First-principles data

1. Si<sub>2</sub>GeC in P-4m2, +0.8% uniaxial strain along [110]: PBE near-Fermi-level density of states (DOS, window half-width ≈ 0.2 eV) 0.191 states/eV per atom, average v<sub>F</sub> 4.825 10⁵ m/s, energy relative to the unstrained structure 0.448 meV atom⁻¹, uniaxial stress (tension positive) 1.165 GPa
2. tetragonal yttrium dicarbide: r2SCAN average volume per atom 13.9 Å^3/atom; vs experimental value: volume 13.95 Å³/atom (diffraction)